First-principles data

Calculations on monoclinic NbSbO4 (Cc) with r²SCAN+U yield a volume per atom of 13.7 A^3/atom. When NbSbO4 (Pna21) is measured, the volume is 13.47 Å³/atom (diffraction).
With DFT (r2SCAN), we obtain for monoclinic TcO(SO4)·H2O (C2) a volume per atom of 11.5 A^3/atom.
With hybrid DFT (HSE06), we obtain for orthorhombic Li3FeN2 (Ibam) a volume per atom of 9.3 A^3/atom.
Calculations on tetragonal Tb3Mg11Ru2 (P4/mmm) with DFT (r2SCAN) yield a volume per atom of 22.7 A^3/atom.